Computed values

At the DFT (r2SCAN) level, cubic La12Ru6In intermetallic [Im-3, cubic] shows a lanthanum 5d density of states at the Fermi energy per eV per lanthanum atom of 0.83, a lanthanum 4f density of states at the Fermi energy per eV per lanthanum atom of 0.082, a ruthenium 4d density of states at the Fermi energy per eV per ruthenium atom of 0.58, an indium 5s density of states at the Fermi energy per eV per indium atom of 0.080 and an indium 5p density of states at the Fermi energy per eV per indium atom of 0.56.
At the DFT (r2SCAN) level, monoclinic lanthanum cobalt silicide (La3Co2Si4) [C2/m, monoclinic] (remark: metallic, and in good metals electrons carry most of the heat) shows a bulk/shear modulus ratio of 1.48, a speed of longitudinal sound waves of 5.16 km s⁻¹, a shear sound velocity of 3.08 km s⁻¹, an average sound velocity of 3.40 km s⁻¹, a Debye characteristic temperature of 372 K and a κ_min of 0.85 W/(m·K).
According to DFT (r2SCAN), CaIr2ZnSi [P4/nmm] has a C11 of 225 GPa, a C12 of 101 GPa, a C13 of 123 GPa, a C33 of 220 GPa, a C44 of 54.7 GPa and a C66 of 82.1 GPa.
According to hybrid DFT (HSE06), AgCrSnSe4 [Imma] has a theoretical lowest direct bandgap of 0.64 eV and a theoretical E_g (with SOC) of 0.56 eV.
According to r2SCAN+rVV10, TbNpPo4 [Imm2] has a Np-site m_spin magnitude (incl. SOC, excl. 4f moments) of 3.62 μ_B and a net spin magnetisation M_spin of the non-4f electrons with SOC of 3.55 μB per formula unit.
At the hybrid DFT (HSE06) level, triclinic Cu3P4O14 [P-1, triclinic] shows a largest magnitude of the magnetisation integrated over one Cu-centred atomic sphere of 0.80 μ_B.
According to DFT (r2SCAN), monoclinic PuSeS [P2_1/c, monoclinic] has an EFG tensor eigenvalue V_zz for Se of 34.8 ×10²¹ V/m², an asymmetry parameter of the electric field gradient at Se of 0.34, an EFG tensor eigenvalue V_zz for S of -2.68 ×10²¹ V/m², an asymmetry parameter of the electric field gradient at S of 0.36, a size of the S NMR quadrupolar coupling C_Q of 4.50 MHz and a maximum sulfur nuclear quadrupole resonance (NQR) frequency of 2.30 MHz.
At the DFT (r2SCAN) level, monoclinic rubidium zirconium fluoride (Rb5Zr4F21) [P2_1, monoclinic] shows a d_NN(Zr–F) of 1.97 angstrom and a d_NN(Rb–F) of 2.73 angstrom.
At the DFT (r2SCAN) level, Au14InSb [Amm2] shows a Fermi-level DOS including spin-orbit effects of 0.30 per eV per atom.
In experiments on C6H8N2O2S (P-1), the volume is 9.99 Å³/atom (293 K, diffraction). At the r2SCAN+rVV10 level, C6H8N2O2S [P-1] shows a volume of 9 Å3/atom.
According to DFT (r2SCAN), HfTiNi2Cu2Ga2 [P-4m2] (remark: metallic, and in good metals electrons carry most of the heat) has a bulk/shear modulus ratio of 3.05, a speed of longitudinal sound waves of 5.02 km s⁻¹, a shear sound velocity of 2.40 km s⁻¹, an average sound velocity of 2.70 km s⁻¹, a Debye characteristic temperature of 338 K and a κ_min of 0.97 W/(m·K).
At the r2SCAN+U+rVV10 level, CsTl2CrCl6 [P21/c] shows a 5p-projected electron count per Cs site in the occupied bands of 6.0, an occupied Cs 5p band center relative to the valence band maximum of -7.19 eV, a 6s-projected electron count per Tl site in the occupied bands of 1.9, an occupied Tl 6s band center relative to the valence band maximum of -3.23 eV, a 6p-projected electron count per Tl site in the occupied bands of 0.8 and a 3d-projected electron count per Cr site in the occupied bands of 4.4.